Simulation summary

At the BEEF-vdW level, RhSn (P213) shows a mean atomic volume of 17.9 Å3/atom. As measured, it has a volume of 16.92 Å³/atom (diffraction).

According to r2SCAN, Ta3Cr2Mo4 (P-3m1, trigonal) has a mean atomic volume of 15.4 Å3/atom.

At the rVV10 level, C4H12I4N2 (P-1, triclinic) shows a mean atomic volume of 14.4 Å3/atom. Measurements on it find a volume of 14.74 Å³/atom (295 K, diffraction).

According to PBEsol, CaHfO3 (P63/mmc) has a mean atomic volume of 13.9 Å3/atom.

At the bond-order (force field) level, ZnTe (zinc telluride) (P6422, hexagonal) (under biaxial strain of -2% in the (10-10) plane) shows a mean atomic volume of 24.2 Å3/atom. Experiment gives unstrained ZnTe (F-43m) a volume of 28.22 Å³/atom (diffraction).

According to PBEsol, KAgCl3 (R-3c, rhombohedral) (under biaxial strain of +0.8% in the (0001) plane) has a mean atomic volume of 24.9 Å3/atom.

At the PET-OMat-S (machine-learned potential) level, Cr7Ge (Pm-3, cubic) shows a mean atomic volume of 11.8 Å3/atom.

According to rVV10, C6H14N8NiO2 (P21/c, monoclinic) (pressure: 2 GPa) has a mean atomic volume of 8.0 Å3/atom. Measurements on C6H14N8NiO2 (P21/c) at ambient pressure find a volume of 8.97 Å³/atom (100 K, diffraction).

At the optB88-vdW level, Sc2SbTe (Pmmn, orthorhombic) shows a mean atomic volume of 26.2 Å3/atom.

At the MACE-MPA-0 (machine-learned potential) level, Zr3Fe2Cu (P4/mmm) shows a mean atomic volume of 16.6 Å3/atom.

At the BLYP level, Ba2HfO4 (I4/mmm, tetragonal) shows a mean atomic volume of 17.7 Å3/atom.

According to rev-vdW-DF2, B2PN (Amm2, orthorhombic) has a mean atomic volume of 12.2 Å3/atom.

At the HSE06 level, ZnHfO3 (R-3c, rhombohedral) shows a mean atomic volume of 11.7 Å3/atom.

At the optB88-vdW level, CoPt3 (Pm-3m, cubic) shows a mean atomic volume of 14.7 Å3/atom. In the lab, it shows a volume of 14.06 Å³/atom (diffraction).

At the r2SCAN level, Hf3In2 (R-3m, rhombohedral) shows a mean atomic volume of 21.6 Å3/atom.

According to HSEsol, IrCuAl2 (Cmme, orthorhombic) (uniaxial strain ε = -0.8% along [010]) has a mean atomic volume of 13.0 Å3/atom.